Simulation summary

| compound | space group | system | experiment | functional | remark | result |
|---|---|---|---|---|---|---|
| Li8 O16 S3 Se1 | P1 | - | - | SevenNet-0 (machine-learned potential) | - | shear modulus (Hill average) 16.41 GPa; Young's modulus (Hill average) 42.81 GPa; highest zone-centre vibration of the computed cell 1122 cm⁻¹; energy of mixing from Li2SO4 and Li2SeO4 in the P21/c structure 2.252 meV/atom; Poisson's ratio (Hill average) 0.305; longitudinal speed of sound in a polycrystal 5.062 km/s |
| N3 Nb1 Ta1 V1 | P3m1 | Na dopant on a Ta site, 1 out of 4 | - | r²SCAN | - | substitution energy 4.16 eV |
| ThWB4 | Cmmm | (010) surface, 9.6 Å film | - | r²SCAN | - | mean distance to the nearest neighbour 2.043 Å; distance between the film's outermost nuclei 8.684 Å; shortest distance between two atoms 1.777 Å |
| ordered Ga0.5Al0.5N | P3m1 | Pb dopant on a Ga site (site 1 of 2), 1 out of 8 | - | TPSS | doubtful: the moment doesn't fit the electron count, so bands are partly filled on this k-mesh | calculated widest gap near the Fermi level 1.211 eV; calculated gap between filled and empty levels 0.000 eV |
| (010) ordered ZnS0.75Se0.25 surface | Cm | 9.8 Å thick film | - | GGA-PBE | - | calculated smallest direct gap 2.163 eV |
| YNi2Pt3 | Cmmm | - | - | GGA-PBEsol | - | density 13.84 g/cm³; mean distance to the nearest neighbour 2.587 Å; lattice constant a 4.940 Å; lattice constant b 9.067 Å; lattice constant c 4.240 Å; mean distance from Ni to its 6 nearest neighbours 2.516 Å |
| In3 La1 | R-3m | - | - | r²SCAN | - | volume 27.1 Å³ per atom |
| 3C-SiC | F-43m | (110) surface, 13.9 Å film, hydrogen-capped | bulk SiC (3C, F-43m): band gap = 2.36 eV (approximate) | HSE06@PBE | - | calculated band gap 2.61 eV |
| NaYS2 | R-3m | neutral Cu interstitial, 28-atom cell | NaYS2 (R-3m): band gap = 4.01 eV (doped, band edge in photoluminescence excitation) | LDA | - | calculated widest gap near the Fermi level 1.853 eV; calculated gap between filled and empty levels 0.000 eV |
| (100) ordered Zr0.5Ti0.5Si surface | Pmn2_1 | 7.4 Å thick film | - | GGA-PBE | - | work function 3.73 eV |
| (110) Nb1 Pd1 Y1 surface | I4mm | 9.1 Å thick film | - | GGA-PBEsol | - | mean distance to the nearest neighbour 2.653 Å; distance between the film's outermost nuclei 7.792 Å; shortest distance between two atoms 2.454 Å |
| rhombohedral bismuth triselenide | R-3m | 2D sheet, 1L nanosheet | - | r²SCAN+D3(BJ) | - | electron affinity 4.96 eV |